How well do first-principles methods describe C5H7N3O3 (P21/c)?

Volume: calculated: SevenNet-0+D3(BJ) (machine-learned potential) 9.137 Å³/atom; optB88-vdW 8.844 Å³/atom; r²SCAN+D3(BJ) 9.088 Å³/atom; r²SCAN+rVV10 8.91 Å³/atom; rVV10 9.076 Å³/atom | measured: 9.42 Å³/atom (90 K, diffraction); 9.51 Å³/atom (120 K, diffraction); 9.69 Å³/atom (200 K, diffraction)